Computed values

PET-OMat-S (machine-learned potential) gives NiV2S4 (C2/m) an average volume per atom of 14.7 Å³ per atom. PBE predicts that MoW2O9 (Cmmm) (+1.5% uniaxial strain along [001]) has an average volume per atom of 15.5 Å³ per atom. In the lab, LiMgPdSn (F-43m) shows a volume of 16.54 Å³/atom (diffraction). PBEsol gives LiMgPdSn (F-43m) an average volume per atom of 16.6 Å³ per atom. PBEsol predicts that CrFeB8 (P2/m) (-1.2% biaxial strain in the (001) plane) has an average volume per atom of 7.0 Å³ per atom. PBE gives HfNiAl2 (I4/mmm) (at 4.5 GPa) an average volume per atom of 15.2 Å³ per atom. PET-OMAD-S (machine-learned potential) predicts that KHgSb (P6_3/mmc) has an average volume per atom of 33.7 Å³ per atom. PBE+D3+SOC gives PSb (R3m) an average volume per atom of 23.1 Å³ per atom. MEAM (force field) predicts that NiPt (P3m1) has an average volume per atom of 13.2 Å³ per atom. PBE+D3(BJ) gives HfVSSe3 (P3m1) (-0.5% uniaxial strain along [1-100]) an average volume per atom of 20.9 Å³ per atom. LDA predicts that SnSbBr (P3m1) has an average volume per atom of 30.1 Å³ per atom. Experiment gives Ti2Sn (P63/mmc) a volume of 17.81 Å³/atom (diffraction). PET-OMat-S (machine-learned potential) predicts that Ti2Sn (P63/mmc) has an average volume per atom of 18.4 Å³ per atom. Experimentally, MoSO6 (C2/c) at ambient pressure has a volume of 14.02 Å³/atom (diffraction). LDA gives MoSO6 (Pmn2_1) (at 1 GPa) an average volume per atom of 12.3 Å³ per atom. PBE+D3(BJ) gives PbHgSeTe (R3m) an average volume per atom of 37.4 Å³ per atom. As measured, ZrSiO4 (I41/amd) has a volume of 10.97 Å³/atom (diffraction). MACE-MPA-0 (machine-learned potential) predicts that zirconium silicate (ZrSiO4) (F-43m) has an average volume per atom of 24.1 Å³ per atom. PBE predicts that HfMoC2 (R3m) has an average volume per atom of 14.3 Å³ per atom. MACE-MPA-0 (machine-learned potential) predicts that Si2CN4 (Aea2) (+3.6% biaxial strain in the (001) plane) has an average volume per atom of 14.3 Å³ per atom. GFN1-xTB (tight binding) predicts that Al4PAs3 (Pmm2) (+3% biaxial strain in the (001) plane) has an average volume per atom of 22.0 Å³ per atom. PBEsol predicts that BaTiO2S (P4/mmm) has an average volume per atom of 15.9 Å³ per atom. PBEsol predicts that CoPdGe2 (P2_1) has an average volume per atom of 13.8 Å³ per atom. r2SCAN predicts that W3Al5 (Pmmm) has an average volume per atom of 15.0 Å³ per atom. PBE predicts that TaNbSe5 (I4mm) has an average volume per atom of 40.1 Å³ per atom. As measured, Fe3Pt (Pm-3m) has a volume of 12.97 Å³/atom (diffraction). LDA gives L12 Fe3Pt (Pm-3m) (remark: doubtful) an average volume per atom of 10.9 Å³ per atom. revPBE gives AgCu2Au (P3m1) (+2.4% biaxial strain in the (10-10) plane) an average volume per atom of 16.0 Å³ per atom. PET-OMAD-S (machine-learned potential) predicts that TiNb4C2N3 (R-3m) (at 7.5 GPa) has an average volume per atom of 10.3 Å³ per atom.